Computed values

| Compound | Symmetry | Functional | Result | expt. |
|---|---|---|---|---|
| diamond cubic Si | Fd-3m | SCAN | volume 20.1 Å³/atom | volume 20.02 Å³/atom (300 K, diffraction) |
| Ta2Ag | I4/mcm | EAM (force field) | bulk modulus 209 GPa | - |